Simulation summary

Calculations on Cr4HfSe8 (P-3m1) with DFT-PBEsol yield a DOS near EF (about ±0.4 eV) of 0.421 states/eV per atom, a spin polarisation near the Fermi level of 56.99 % and a maximum local spin moment of 2.620 μ_B. Calculations on NbNi2Al8 (Immm) (+4.5% biaxial strain in the (100) plane) with MN15-L (remark: doubtful: the average over energy may be far from the value at the Fermi level itself, and can even change the other way) yield a DOS near EF (about ±0.4 eV) of 0.298 states/eV per atom. As measured, unstrained Ni0.5Pt0.5 (alloy, Fm-3m) has an ordered moment of 0.28 μB (for Ni, magnetic diffuse neutron scattering). Calculations on NiPt (P2/m) (+1% uniaxial strain along [001]) with vdW-DF2 yield a DOS near EF (about ±0.4 eV) of 1.503 states/eV per atom, a spin polarisation near the Fermi level of -32.85 % and a maximum local spin moment of 0.659 μ_B. Calculations on OsBi6O12 (R-3, no. 148) with OFR2 yield a DOS near EF (about ±0.4 eV) of 0.324 states/eV per atom. With DFT-PBEsol, we obtain for Pt3Ir2Al (Cmmm, no. 65) a DOS near EF (about ±0.4 eV) of 1.007 states/eV per atom, a Hill-averaged shear modulus GH of 103.3 GPa, a Young's modulus E in the Hill approximation of 276.2 GPa, a Poisson's ratio from the Hill-averaged bulk and shear moduli of 0.337, a polycrystalline longitudinal sound velocity of 4.692 km/s and a vt (polycrystal) of 2.326 km/s. Calculations on Ba4Zn6TlSiSn8 (I-42m, no. 121) with DFT-PBEsol (remark: doubtful) yield a DOS near EF (about ±0.4 eV) of 0.279 states/eV per atom. Calculations on NbW3Se5Te3 (P3m1, no. 156) (uniaxially strained by +3% along [0001], zero transverse strain) with optB88-vdW yield a DOS near EF (about ±0.4 eV) of 0.272 states/eV per atom. Calculations on GeGa4STe6 (P-3m1, no. 164) with optB88-vdW yield a DOS near EF (about ±0.4 eV) of 0.424 states/eV per atom.